compound	symmetry	functional	mean atomic volume [Å³ per atom]	experiment
InNZr2 MAX phase	-	DFT-PBEsol	17	-
SrB2S4	P21/c	DFT-HSE06	19	volume 18.67 Å³/atom (diffraction)
niobium chromium nitride Nb3Cr3N	No. 227	DFT-PBEsol	13	-
diindium pentatelluride(I)	-	r2SCAN+rVV10	35	In2Te5 (C2/c): volume 35.19 Å³/atom (diffraction)
scandium tantalum carbide Sc2Ta2C3	No. 166	DFT-r2SCAN	14	-
iron germanide Fe5Ge2	No. 166	DFT-r2SCAN	12	-
ordered Cd0.75Zn0.25S	No. 31	DFT-HSE06	24	-
K2HfTe3	P21/m	r2SCAN+rVV10	34	-
In2TiO5	Pnma	DFT-r2SCAN	12	-
silver zinc tin antimonide AgZn15Sn16Sb32	No. 81	DFT-PBEsol	31	-
sodium calcium aluminum phosphide Na3Ca3AlP4	No. 186	DFT-r2SCAN	23	volume 23.24 Å³/atom (200 K, diffraction)
Sn(CO3)2 (tin(IV) carbonate)	No. 148	r2SCAN+rVV10	11	-
moganite (silica)	-	r2SCAN+rVV10	12	volume 12.67 Å³/atom (298 K, diffraction)
Ag2CdSeSnTe3	No. 8	r2SCAN+rVV10	32	-
In17Al18BP36	Pm	r2SCANh	22	-
hafnium tantalum carbide Hf3TaC4	No. 123	DFT-r2SCAN	12	-
Hf4CdIn10Al	P4mm	r2SCAN+rVV10	21	-
YCoAl2	Cmcm	r2SCAN+rVV10	18	-
AlGeTe3	P-31m	DFT-r2SCAN	31	-
hafnium chromium carbide Hf2Cr2C3	No. 12	r2SCAN+rVV10	12	-
YCoB4	Pbam	DFT-r2SCAN	10	-
MgAuCd2 intermetallic	No. 139	DFT-r2SCAN	19	-
MoAl4 intermetallic	No. 8	DFT-r2SCAN	16	-
lanthanum carbide La2C	No. 166	DFT-r2SCAN	28	-
Ti2VIn intermetallic	No. 63	DFT-r2SCAN	18	-
Ti2TcCo intermetallic	No. 225	DFT-r2SCAN	14	-
Ag2GeS4Sr	No. 23	r2SCAN+rVV10	22	-
TmPt7 intermetallic	No. 225	DFT-r2SCAN	16	-
palladium thallium arsenide PdTlAs	No. 129	DFT-r2SCAN	24	-
Ca2LaZn intermetallic	No. 139	r2SCAN+rVV10	33	-
ZrMoO4	P2/c	DFT-r2SCAN	12	-
Ag2BaGeS4	No. 121	DFT-r2SCAN	24	volume 23.36 Å³/atom (diffraction)